Calculated properties

- L12 NbRu₃: DFT (PBEsol) volume 14.3 Å³/atom
- 2H-CuAlO₂: r2SCAN+U volume 9.9 Å³/atom; vs experiment: volume 9.99 Å³/atom (diffraction)
- Y₈Ge₅Sb in I4̄, No. 82: r2SCAN meta-GGA volume 25.3 Å³/atom
- Cd2Ge3O8 in P4332: r2SCAN meta-GGA volume 12.1 Å³/atom
- BaSrO₂ in R3̄m, No. 166: vdW-DF3-opt2 volume 19.0 Å³/atom
- CuInSeS in I212121: r2SCAN meta-GGA volume 22.8 Å³/atom
- AlBN₂ in Pmc2₁, No. 26: HSE06 hybrid DFT volume 8.0 Å³/atom
- AgIn₂PS₂ in I4̄m2, No. 119: r2SCAN+rVV10 volume 24.7 Å³/atom
- Hg₂ZnS₃ in Cmc2₁, No. 36: r2SCAN+rVV10 volume 23.3 Å³/atom
- Hf₂ZrO in Cc, No. 9: DFT-LDA volume 16.5 Å³/atom
- BaSr₃O₄ in Pm3̄m, No. 221: PBE0 volume 18.2 Å³/atom
- Gd₂HgO₄ in P3̄m1, No. 164: r2SCAN meta-GGA volume 16.5 Å³/atom
- ZrTa₂N in I4/mmm, No. 139: r2SCAN meta-GGA volume 15.7 Å³/atom
- In6MoO12 in R-3: r2SCAN+rVV10 volume 12.2 Å³/atom
- Ag2SnTe2Se in Cmc21: r2SCAN meta-GGA volume 31.6 Å³/atom
- TeF₆ in Pnma, No. 62: r2SCAN+rVV10 volume 13.7 Å³/atom
- AgCu2AsS4 in I-42m: HSE06 hybrid DFT volume 19.8 Å³/atom
- Ti₃Pt in Pm3̄n, No. 223: r2SCAN+rVV10 volume 15.8 Å³/atom; vs experiment: volume 15.91 Å³/atom (diffraction)
- Sr₄CdO₅ in I4/m, No. 87: r2SCAN meta-GGA volume 16.3 Å³/atom
- CaGa₂S₄ in Cccm, No. 66: r2SCAN+rVV10 volume 21.7 Å³/atom; vs experiment: CaGa2S4 (P21/c): volume 22.55 Å³/atom (270 K, diffraction)
- BaW₂O₆ in Cmcm, No. 63: r2SCAN meta-GGA volume 14.1 Å³/atom
- La2MnTiO6 in P21/c: r2SCAN meta-GGA volume 12.7 Å³/atom
- Ba₃Si₂As₄ in C2/c, No. 15: r2SCAN meta-GGA volume 30.7 Å³/atom; vs experiment: volume 30.00 Å³/atom (diffraction)
- calcite-type FeBO₃: HSE06 hybrid DFT volume 8.9 Å³/atom; vs experiment: volume 8.95 Å³/atom (diffraction)
- wolframite InNbO₄: r2SCANh volume 12.0 Å³/atom; vs experiment: volume 11.96 Å³/atom (diffraction)
- CdGa₄As₄S in R3m, No. 160: HSE06 hybrid DFT volume 23.4 Å³/atom
- InSiS₃ in R3̄, No. 148: HSE06+D3 volume 20.7 Å³/atom
- La₂ZnTi₃O₁₀ in I4̄m2, No. 119: HSE06 hybrid DFT volume 12.3 Å³/atom
- Cs₅K₄Au in I4/m, No. 87: r2SCAN meta-GGA volume 94.7 Å³/atom
- CdZnTe2 in I-42d: HSE06+D3 volume 30.3 Å³/atom
- KNbAs₂O₈ in P2₁/c, No. 14: r2SCAN meta-GGA volume 16.3 Å³/atom
- Ga₈Sb₇As in F4̄3m, No. 216: r2SCAN+rVV10 volume 27.7 Å³/atom